Computed values

cubic RhMn$_{4}$Ta in No. 216
functional: RPA@r2SCAN
heat of formation: -0.16 eV per atom

rhombohedral YNa$_{2}$AgCl$_{6}$ in No. 146
functional: r2SCAN
heat of formation: -2.03 eV per atom

monoclinic ordered In$_{0.5}$Ga$_{0.25}$Al$_{0.25}$N in No. 6
functional: PBEsol+SOC
remark: doubtful: it includes the strain energy of another functional's geometry
heat of formation: -0.45 eV per atom

PbF3 in Fm-3m
functional: rSCAN
remark: doubtful: it includes the strain energy of another functional's geometry
heat of formation: -2.30 eV per atom

rhombohedral Au$_{3}$In$_{2}$Sb$_{5}$ in No. 160
functional: PET-OMAD-S (machine-learned potential)
heat of formation: 0.13 eV per atom

delafossite silver aluminium oxide in No. 166
functional: TM
remark: doubtful: it includes the strain energy of another functional's geometry
heat of formation: -2.05 eV per atom

rhombohedral Zn$_{4}$SnSSe$_{4}$ in No. 160
functional: HSE06
heat of formation: -0.71 eV per atom

orthorhombic In$_{2}$ZrY$_{2}$ in No. 71
functional: TM
remark: doubtful: it includes the strain energy of another functional's geometry
heat of formation: -0.34 eV per atom

orthorhombic ordered K$_{0.5}$Rb$_{1.5}$BrClF$_{2}$ in No. 38
functional: r2SCAN+D3(BJ)-ATM
remark: doubtful: it includes the strain energy of another functional's geometry
heat of formation: -2.07 eV per atom

orthorhombic CaIn$_{2}$O$_{4}$ (calcium indium oxide) in No. 63
functional: OFR2
remark: doubtful: it includes the strain energy of another functional's geometry
heat of formation: -2.12 eV per atom

orthorhombic Sn$_{3}$HfO$_{8}$ in No. 21
functional: PBEsol
heat of formation: -2.12 eV per atom

trigonal Ni$_{2}$ScCaAs$_{2}$ in No. 164
functional: r2SCAN
heat of formation: -0.99 eV per atom

tetragonal BiCr$_{2}$AgCl$_{8}$ in No. 97
functional: PBEsol
remark: not the ground state
heat of formation: -0.83 eV per atom

tetragonal ZnLi$_{2}$GeTe$_{4}$ in No. 121
functional: SCAN
remark: doubtful: it includes the strain energy of another functional's geometry
heat of formation: -0.54 eV per atom

hexagonal AlAuV in No. 194
functional: RPA@PBEsol
remark: not the ground state; doubtful: it includes the strain energy of another functional's geometry
heat of formation: -0.27 eV per atom

tetragonal Cs1 K1 Li1 Te4 V1 in I-4
functional: SCAN+rVV10
heat of formation: -0.74 eV per atom

roquesite (copper indium disulfide)
functional: HSE06
remark: doubtful: it includes the strain energy of another functional's geometry
heat of formation: -0.62 eV per atom
experimental value: formation enthalpy -221.7 kJ/mol, or -0.5744 eV/atom

LiCuZn2 in P63/mmc
functional: PET-MAD-S 1.6 (machine-learned potential)
heat of formation: -0.08 eV per atom

orthorhombic WMoO$_{5}$ in No. 38
functional: PBEsol
heat of formation: -2.06 eV per atom

tetragonal Pt$_{3}$MoMg$_{2}$ in No. 123
functional: optB86b-vdW
remark: doubtful: it includes the strain energy of another functional's geometry
heat of formation: -0.65 eV per atom

trigonal InVHfC in No. 164
functional: PET-OMAD-S (machine-learned potential)
heat of formation: -0.55 eV per atom

tetragonal SnTiMg$_{2}$ in No. 123
functional: PBEsol
heat of formation: -0.18 eV per atom

tetragonal AuTi$_{2}$ in No. 140
functional: PBEsol
heat of formation: -0.18 eV per atom

cubic AgPdZrMg in No. 216
functional: optB86b-vdW
heat of formation: -0.41 eV per atom

tetragonal Bi$_{2}$AgAu$_{3}$ in No. 139
functional: HSE06
heat of formation: 0.12 eV per atom

trigonal PtWS$_{3}$Se in No. 156
functional: MS0
remark: doubtful: it includes the strain energy of another functional's geometry
heat of formation: -0.31 eV per atom

rhombohedral ordered Sn$_{0.4}$Si$_{0.2}$Ge$_{0.4}$ in No. 160
functional: rev-vdW-DF2
heat of formation: 0.08 eV per atom

Sn2PtS6 in C2/m
functional: rVV10
heat of formation: -0.51 eV per atom

rhombohedral IrRu$_{4}$Ti$_{3}$ in No. 166
functional: OFR2
remark: doubtful: it includes the strain energy of another functional's geometry
heat of formation: -0.47 eV per atom

trigonal Cu$_{2}$Rh in No. 164
functional: PET-MAD-S 1.6 (machine-learned potential)
heat of formation: 0.04 eV per atom

orthorhombic Ga$_{2}$Ag$_{3}$Ca in No. 65
functional: MS2
remark: doubtful: it includes the strain energy of another functional's geometry
heat of formation: -0.28 eV per atom

tetragonal ZnAu$_{4}$Li$_{3}$ in No. 123
functional: PBEsol
heat of formation: -0.44 eV per atom